Calculated properties

PBE gives Na3Ca3NiAs4 (space group P63mc) a formation energy of -0.73 eV/atom.
r2SCAN gives B2 NiAl (space group Pm-3m) a mean atomic volume of 11.7 Å3/atom. When it is measured, the volume is 11.96 Å³/atom (diffraction).
PET-MAD-S 1.6 (machine-learned potential) gives CsSrBrCl2 (space group P4/mmm) a bulk modulus K of 21 GPa.
PBEsol gives YScGaN3 (space group Cm) (-3% equibiaxial strain in (001), other strain components zero) an electron effective mass m* of 0.23 m_0.
PBEsol predicts that a sheet of W2MoSe6 (on the lattice of W2MoS6) has a mean distance to the closest neighbouring atom of 2.499 angstrom, a vertical distance between the top and bottom atoms of 3.447 angstrom and an average Se-site bond length (3 nearest neighbors) of 2.501 angstrom.
SevenNet-0 (machine-learned potential) predicts that InAl2PAs2 (space group I-4m2) (at 1 GPa) has a mean atomic volume of 24.0 Å3/atom.
PBE gives HfSSe (space group R3m) (+2% uniaxial strain along [1-100], other dimensions held) a mean distance to the closest neighbouring atom of 2.605 angstrom, a shortest Hf–neighbor distance in the first coordination shell of 2.553 angstrom and a longest Hf bond length in the first coordination shell of 2.714 angstrom.
rVV10 predicts that Pb2SSe (space group P4/nmm) has a mean atomic volume of 28.9 Å3/atom.
PET-OMat-S (machine-learned potential) gives Ba4Y2ScAlSe10 (space group Cm) a formation energy of -1.82 eV/atom.
r2SCAN predicts that Pt2Ga3 (space group P-3m1) has a calculated band gap of 0.00 eV.
CHGNet 0.3.0 (machine-learned potential) gives FeCuMn4O8 (space group F-43m) (remark: not the ground state) a mean atomic volume of 11.2 Å3/atom.
r2SCAN gives Co2C (space group Pnnm) a unit-cell parameter a of 4.323 angstrom, a unit-cell parameter b of 4.327 angstrom, a lattice parameter c of 2.860 angstrom, a density ρ of 8.064 g/cm^3, a mean distance to the closest neighbouring atom of 1.886 angstrom and a shortest C–neighbor distance in the first coordination shell of 1.886 angstrom. Measurements on it find a = 4.371, b = 4.447, c = 2.897 Å (diffraction, on the paper's own axes) and a density of 7.76 g/cm³.
r2SCAN+rVV10 predicts that SiC (space group P63/mmc) (pressurized to 8 GPa) (remark: doubtful: the gap is so narrow that the bands may be crossed or inverted) has a calculated direct band gap of 0.559 eV. In experiments on SiC (3C, F-43m) at ambient pressure, the smallest direct gap is 6.0 eV (298 K).
PBEsol gives simple cubic As a Fermi-surface average of vF of 16.83 10⁵ m/s.
PBE predicts that CrFeBP (space group Pmn21) has a net magnetization of 0.45 Bohr magnetons per atom.
MACE-MPA-0 (machine-learned potential) predicts that W4MoC5 (space group Cm) has a lowest Γ-point phonon frequency excluding acoustic modes (imaginary reported as negative) of 117.3 cm⁻¹.
PBEsol gives Pb4SSe2Te (space group Cm) (-0.75% biaxial strain in the (100) plane) an E(ε) − E(0) of 0.738 meV atom⁻¹ and a mean in-plane stress σ∥ (positive = tensile) of -0.527 GPa.
SevenNet-0+D3(BJ) (machine-learned potential) gives In6AlPAs6 (space group Cm) (-1% biaxial strain in the (010) plane) a mean atomic volume of 26.7 Å3/atom.
SevenNet-0 (machine-learned potential) gives Fe3Co2Mn (space group P-3m1) a formation energy of -0.05 eV/atom.
PET-MAD-S 1.6 (machine-learned potential) gives HfSi5N8 (space group I-4) a formation energy of -1.20 eV/atom.
r2SCAN predicts that hexagonal close-packed Re (+1.5% (0001) biaxial strain) has an electronic density of states near the Fermi level (within about 0.2 eV) of 0.829 states/eV per atom, an E(ε) − E(0) of 15.14 meV atom⁻¹ and a mean in-plane stress σ∥ (positive = tensile) of 10.21 GPa.
PET-OMat-S (machine-learned potential) predicts that Ni5In4Sn (space group Cm) has a bulk modulus K of 86 GPa.
PBE gives a 2D sheet of SnSSe (remark: without LO-TO splitting) a highest optical phonon frequency at Γ of 315 cm⁻¹.
r2SCAN+D3(BJ) predicts that Pt4S3Se5 (space group P3m1) (-1.2% biaxial strain in the (0001) plane) has a mean atomic volume of 20.2 Å3/atom.